Simulation summary

Calculations on GaInSSe (space group P-6m2) (at 2 GPa) with PBE+D3(BJ) yield an a-axis length of 3.758 Å, a c-axis length of 15.67 Å, a ρ of 5.122 g cm⁻³, a mean NN distance of 2.492 Å, a shortest bond length from Ga to its first coordination sphere of 2.392 Å and a first-shell Ga bond distance (max.) of 2.439 Å.

With DFT-PBEsol, we obtain for a sheet of niobium oxide NbO<sub>2</sub> (uniaxial strain ε<sub>xx</sub> = -1.6%, x ∥ shortest lattice vector) (remark: without LO-TO splitting) an ω<sub>max</sub>(Γ) of 698 cm⁻¹.

Calculations on K2PdBr4 (space group P4/mmm) with DFT-PBE yield a mean atomic volume of 36.3 A^3/atom. As measured, it has a volume of 33.79 Å³/atom (diffraction).

With GW (G0W0@PBE), we obtain for the lithium gold fluoride LiAuF<sub>6</sub> (space group R-3) a calculated direct band gap of 5.464 eV.

With PET-MAD-S 1.6 (machine-learned potential), we obtain for Zr2MoCN2 (space group P3m1) an elastic constant C<sub>44</sub> of 145.0 GPa, a Voigt-Reuss-Hill Poisson ratio ν<sub>VRH</sub> of 0.288, a polycrystalline longitudinal elastic wave velocity v<sub>l</sub> of 7.346 km s⁻¹, a S-wave velocity of the polycrystalline material of 4.008 km s⁻¹ and a Θ<sub>D</sub> (elastic) of 586.5 K.

With PET-OMat-S (machine-learned potential), we obtain for intermetallic Ag<sub>3</sub>Cu<sub>3</sub>Sn<sub>2</sub> (space group Pmm2) ((001) in-plane biaxial strain of -2%) a mean atomic volume of 17.0 A^3/atom.

Calculations on WZ AlAs with DFT-PBE yield a Voigt–Reuss–Hill shear modulus of 38.64 GPa, an E<sub>Hill</sub> of 97.29 GPa, an elastic constant C<sub>11</sub> of 124.1 GPa, an elastic constant C<sub>12</sub> of 45.04 GPa and an elastic constant C<sub>13</sub> of 31.38 GPa. In the lab, AlAs (F-43m) shows a shear modulus of 42.4 GPa and a Young's modulus of 116 GPa.

Calculations on Ta2O5 (space group Pmmn) with BLYP yield a hole eff. mass (directional harmonic avg.) of 2.250 m_0.

With SevenNet-l3i5 (machine-learned potential), we obtain for the mercury zinc sulfide HgZnS<sub>2</sub> (space group Cm) ((010) in-plane biaxial strain of +0.75%) an energy difference ΔE with respect to the unstrained lattice of 0.704 meV atom⁻¹ and a mean in-plane normal stress in the tension-positive convention of 0.644 GPa.

With DFT (LDA), we obtain for STeW (space group P-6m2) (remark: doubtful: it includes the strain energy of another functional's geometry) an E<sub>form</sub> of -0.50 eV/atom.

Calculations on L21 Au<sub>2</sub>InTm with PBE+U yield a DOS near E<sub>F</sub> (about ±0.2 eV) of 0.421 states/eV per atom, an avg. Fermi velocity v<sub>F</sub> of 8.889 10⁵ m/s, a DOS spin polarization near E<sub>F</sub> of -3.56 % and a max. atomic spin moment m<sub>s</sub> of 1.035 μB.

Calculations on the yttrium indium nitride YInN<sub>2</sub> (space group P4/mmm) with WC (remark: doubtful) yield a DOS near E<sub>F</sub> (about ±0.2 eV) of 0.032 states/eV per atom.

Calculations on ScPb2NbO6 (space group Pmm2) with DFT-PBE yield a mean atomic volume of 14.5 A^3/atom.

With PET-MAD-S 1.6+D3(BJ) (machine-learned potential), we obtain for the strontium titanium tin oxide Sr<sub>2</sub>TiSnO<sub>6</sub> (space group Fm-3m) ((110) in-plane biaxial strain of +1%) a mean atomic volume of 12.7 A^3/atom.

With CHGNet 0.3.0 (machine-learned potential), we obtain for Bi2RuFeO6 (space group R3) a mean atomic volume of 13.1 A^3/atom.

Calculations on the strontium calcium zirconium oxide SrCaZr<sub>2</sub>O<sub>6</sub> (space group I-42m) with DFT (r2SCAN) yield an a-axis length of 5.710 Å, a c-axis length of 8.320 Å, a ρ of 4.973 g cm⁻³ and a mean NN distance of 2.179 Å.

Calculations on Hg2AsBr (space group P3m1) with PET-OMAD-S (machine-learned potential) yield an E<sub>form</sub> of -0.08 eV/atom.

Calculations on the zirconium platinum silicide ZrPtSi (space group Pnma) (shear strain of +5.4% between the [001] and [010] directions) with hybrid DFT (HSE06) yield a calculated E<sub>gap</sub> of 0.00 eV.

With DFT-PBE, we obtain for Si a mean atomic volume of 20.4 A^3/atom. In the lab, it shows a volume of 20.02 Å³/atom (300 K, diffraction).

With DFT-PBEsol, we obtain for the tantalum niobium phosphide TaNbP<sub>2</sub> (space group P1) (atomic ordering with Cm symmetry) a mean atomic volume of 15.5 A^3/atom.

With LDA+SOC, we obtain for the niobium tungsten sulfide NbWS<sub>4</sub> (space group P-6m2) a DOS near E<sub>F</sub> (about ±0.2 eV) of 0.425 states/eV per atom.

With vdW-DF-cx, we obtain for ZrBr (space group R-3m) (+2.4% biaxial strain in the (0001) plane) a calculated E<sub>gap</sub> of 0.00 eV.

With DFT-PBE, we obtain for the indium aluminum phosphide In<sub>4</sub>AlP<sub>5</sub> (space group Imm2) (at 2 GPa) a hole eff. mass (directional harmonic avg.) of 0.191 m_0.

With SevenNet-0 (machine-learned potential), we obtain for epsilon-FeSi (space group P213) (-1% uniaxial strain along [001]) a mean atomic volume of 11.0 A^3/atom.

Calculations on the strontium tin antimonide SrSnSb (space group R3) with DFT-PBEsol yield an E<sub>form</sub> of -0.46 eV/atom.

With DFT-PBEsol, we obtain for BaZrTi2O7 (space group Imma) a calculated direct band gap of 2.465 eV.

Calculations on intermetallic TiRu<sub>3</sub>Al<sub>6</sub> (space group Amm2) with PET-MAD-S 1.6 (machine-learned potential) yield an E<sub>form</sub> of -0.60 eV/atom.

Calculations on Ba2SrSn3O9 (space group P4/mmm) (+3% biaxial strain in the (001) plane, other dimensions held) with DFT-PBEsol yield a mean NN distance of 2.252 Å, a shortest bond length from Ba to its first coordination sphere of 2.962 Å and a first-shell Ba bond distance (max.) of 2.989 Å.

With DFT (r2SCAN), we obtain for D024 HfPt3 (space group P63/mmc) a ρ of 19.71 g cm⁻³, a mean NN distance of 2.812 Å, an a-axis length of 5.667 Å, a c-axis length of 9.257 Å and an average Pt-site bond length (12 nearest neighbors) of 2.832 Å. Measurements on it find a = 5.636, c = 9.208 Å (DO24).

With DFT-PBEsol, we obtain for intermetallic ScMn<sub>6</sub>Sn<sub>6</sub> (space group P6/mmm) (magnetic ordering: ferromagnetic) a mean atomic volume of 16.7 A^3/atom.

Calculations on Hf2ZrTaSe8 (space group P2/m) (+1% uniaxial strain along [010]) with r2SCAN+D3(BJ) yield a first-shell Ta bond distance (max.) of 2.629 Å.

With SevenNet-l3i5+D3(BJ) (machine-learned potential), we obtain for 3R-S<sub>2</sub>W (space group R3m) (remark: without LO-TO splitting) an ω<sub>max</sub>(Γ) of 440 cm⁻¹. Experiment gives S2W (P63/mmc) a highest zone-centre phonon of 438 cm⁻¹ (at 300 K, by infrared reflectance, on a pressed pellet).